When a neutral In vacancy (6-fold site) in BaSrIn2O5 [Cc] (36-atom cell) is calculated with GGA-PBE (remark: doubtful), the net spin magnetisation per cell is 1.016 μB. When reidite (zirconium silicate) [I4<sub>1</sub>/a, no. 88] is calculated with HSE06, the calculated minimum vertical band gap is 6.042 eV. In the lab, Ni3Fe (Pm-3m) shows a volume of 11.14 Å³/atom (diffraction). We ran EAM (force field) on awaruite (Ni<sub>3</sub>Fe) and found that its cell volume per atom is 10.4 Å^3/atom. When a neutral C vacancy defect (Vac<sub>C</sub>) (site 3 of 3) in Hf<sub>2</sub>Ti<sub>2</sub>C<sub>3</sub>N [R3m, no. 160] (supercell of 32 atoms) is calculated with GGA-PBE, the DOS near E<sub>F</sub> (about ±0.4 eV) is 0.242 states/eV per atom. We ran LDA on a sheet of Mg<sub>4</sub>H<sub>2</sub>O<sub>5</sub> [P-3m1, no. 164] (N = 2 layers) and found that its calculated minimum vertical band gap is 2.688 eV. When SrPbTi2O6 [Fm-3m] is calculated with RPBE (remark: doubtful: the cell and its end members may not have kept one structure), the E<sub>mix</sub> (ref. SrTiO<sub>3</sub> and PbTiO<sub>3</sub>, both Pm-3m) is -0.788 meV per atom. We ran GGA-PBEsol on a neutral Hf vacancy defect (Vac<sub>Hf</sub>) in HfZrSe<sub>4</sub> [I-4m2, no. 119] (pure-element reservoirs, 30-atom supercell) and found that its ΔE<sub>f</sub> is 6.00 eV. When a substitutional Ta impurity at the Nb site (Ta<sub>Nb</sub>) (site 1 of 6) in Nb<sub>2</sub>CN [P3m1, no. 156] (16.7% Ta-doped) is calculated with GGA-PBEsol, the DOS near E<sub>F</sub> (about ±0.4 eV) is 0.394 states/eV per atom. We ran GGA-PBEsol on a neutral Ag vacancy defect (Vac<sub>Ag</sub>) (site 2 of 4) in Ag<sub>9</sub>In<sub>2</sub>Sn [P2/m, no. 10] (supercell of 24 atoms) and found that its DOS near E<sub>F</sub> (about ±0.4 eV) is 0.319 states/eV per atom. When a neutral Hf vacancy defect (Vac<sub>Hf</sub>) in rock-salt hafnium nitride [Fm-3m, no. 225] (Hf-rich case, periodic cell with 32 atoms) is calculated with PET-MAD-S 1.6 (machine-learned potential), the ΔE<sub>f</sub> is 1.64 eV. When KAgLi<sub>2</sub>Ta<sub>2</sub>Nb<sub>2</sub>O<sub>12</sub> [R3, no. 146] is calculated with GGA-PBE, the cell volume per atom is 12.4 Å^3/atom. We ran GGA-PBEsol on the (110) TiVMnCo surface [P4mm, no. 99] (8.2 Å slab) and found that its net magnetization is 0.00 μB per atom. When a neutral C interstitial (C<sub>i</sub>) in MoSiC<sub>2</sub> [P6<sub>3</sub>mc, no. 186] (supercell of 32 atoms) is calculated with GGA-PBEsol, the maximum displacement of a host atom from its unrelaxed position is 0.689 angstrom. We ran HSE06 on KScHfSnO6 [Pm] (remark: doubtful: it includes the strain energy of another functional's geometry) and found that its E<sub>mix</sub> (ref. KScSn<sub>2</sub>O<sub>6</sub> and KScHf<sub>2</sub>O<sub>6</sub>, both Pmm2) is -2.784 meV per atom. When the (11-20) TiCrSb<sub>2</sub> surface [P-3m1, no. 164] (8.1 Å slab) is calculated with GGA-PBE, the net magnetization is 0.76 μB per atom. We ran HSE06@PBE on the (110) thortveitite-type cadmium pyroarsenate surface (10.9 Å slab) and found that its calculated minimum vertical band gap is 3.931 eV.